Calculated properties

Task: estimate the TPSS result for GeIn$_{4}$STe$_{6}$ in No. 164 (remark: doubtful: it includes the strain energy of another functional's geometry).
Answer: formation energy per atom -0.23 eV/atom

Task: estimate the GGA-PBEsol result for InGaPSb in No. 17.
Answer: formation energy per atom -0.12 eV/atom

Task: estimate the revTPSS result for Ni5Cu4In2Sb in P3m1.
Answer: DOS near E$_{F}$ (about ±0.4 eV) 0.660 states/eV per atom

Q: What does HSE06 hybrid DFT give for Sn$_{5}$Hg$_{2}$Se$_{3}$Te$_{4}$ in No. 44?
A: The computed band-gap energy is 0.00 eV.

Q: What does r2SCAN meta-GGA give for Sb$_{2}$Ga$_{3}$As$_{5}$ in No. 44?
A: The m$_{h}$* (harmonic average over directions) is 0.350 m_e.

Q: What does LC-ωPBE give for Ag4Zn2TiGeS8 in C2 (at the lattice parameters of Ag4Zn2TiGeSe8)?
A: The computed minimum vertical band gap is 7.428 eV.

Q: What does r2SCAN meta-GGA give for CuAg$_{2}$N in No. 12?
A: The calculated density is 8.909 g/cm^3, the mean nearest-neighbour distance is 2.121 Å, the unit cell dimension a is 5.059 Å, the unit-cell edge length b is 9.157 Å, the c is 4.754 Å and the β (conventional cell) is 96.85 degrees.

Task: estimate the GGA-PBEsol result for B1 NpTe.
Answer: c$_{12}$ 0.63 GPa, c$_{44}$ 9.70 GPa, largest local spin magnetic moment μ$_{spin}$ 4.071 Bohr magnetons and isotropic Poisson ratio (VRH) 0.305

Q: What does PBEsol+DMFT give for V5Te2 in I4/mmm?
A: The largest long-lived d-shell local moment in the paramagnetic state is 0.352 Bohr magnetons, the maximum short-time (τ = 0) d-shell moment is 1.952 Bohr magnetons and the quasiparticle mass enhancement is 1.326.

Task: estimate the r2SCAN meta-GGA result for FeCo8 in I4/mmm.
Answer: formation energy per atom -0.03 eV/atom

Q: What does GGA-PBEsol give for TiMnPdCd in No. 47 (remark: doubtful)?
A: The maximum first-shell bond length around titanium is 2.923 Å.

Q: What does Stillinger-Weber (force field) give for Cd$_{5}$Zn$_{2}$Se$_{7}$ in No. 160?
A: The c$_{44}$ is 25.53 GPa, the isotropic Poisson ratio (VRH) is 0.276, the polycrystalline longitudinal elastic wave velocity v$_{l}$ is 4.153 km s⁻¹, the polycrystalline shear wave velocity is 2.310 km s⁻¹ and the Debye temperature derived from elastic moduli is 258.1 K.

Q: What does DFT-LDA give for SnPdTe$_{3}$Se in No. 156?
A: The computed band-gap energy is 0.00 eV.

Q: What does RPA@PBEsol give for Mn$_{2}$Co$_{3}$Si in No. 164 (remark: doubtful: it includes the strain energy of another functional's geometry)?
A: The formation energy per atom is -0.27 eV/atom.

Task: estimate the GGA-PBEsol result for CeCo2Al3 in P6/mmm (remark: without LO-TO splitting).
Answer: ω$_{max}$(Γ) 495 1/cm

Q: What does GFN1-xTB (tight binding) give for B$_{5}$AlN$_{4}$P$_{2}$ in No. 146 ((0001) plane strained biaxially by +0.5%)?
A: The V/N is 9.2 Å³/atom.

Q: What does GGA-PBEsol give for LaPtAlGe in No. 63 (+1% [010] uniaxial strain)?
A: The V/N is 20.6 Å³/atom.

Task: estimate the PBE0 result for chalcopyrite AgAlS$_{2}$.
Answer: computed band-gap energy 3.58 eV
In experiments on it, the band gap is 3.13 eV (single crystal, room-temperature gap).

Task: estimate the GGA-PBEsol result for AgCu$_{2}$ in No. 63.
Answer: V/N 13.2 Å³/atom

Q: What does GGA-PBEsol give for Ta$_{2}$Al in No. 139?
A: The formation energy per atom is -0.11 eV/atom.
Experiment gives Ta2Al (P42/mnm) a formation enthalpy of -34.2 kJ/mol (298 K, Knudsen effusion mass spectrometry).

Q: What does optB86b-vdW give for IAtCl$_{2}$ in No. 2 (at p = 1 GPa)?
A: The computed minimum vertical band gap is 0.735 eV.

Task: estimate the r2SCAN meta-GGA result for Ir$_{7}$Cd in No. 225 (same cell size and shape as Ir$_{7}$Ga).
Answer: Voigt–Reuss–Hill shear modulus 199.3 GPa, polycrystalline Young's modulus (Hill) 509.7 GPa, c$_{11}$ 569.5 GPa, c$_{12}$ 291.0 GPa, c$_{44}$ 253.4 GPa and isotropic Poisson ratio (VRH) 0.279

Task: estimate the GGA-PBEsol result for Hf$_{5}$N$_{4}$ in No. 87 ((110) plane strained biaxially by -3.6%).
Answer: E$_{strain}$ 54.22 meV per atom and average of the two in-plane principal stresses (tension taken as positive) -20.22 GPa

Task: estimate the r2SCAN meta-GGA result for Y$_{4}$SeO$_{2}$ in No. 166.
Answer: calculated density 5.646 g/cm^3, mean nearest-neighbour distance 2.496 Å, unit cell dimension a 3.640 Å, c 35.88 Å and mean distance between the oxygen site and the 6 closest atoms 2.464 Å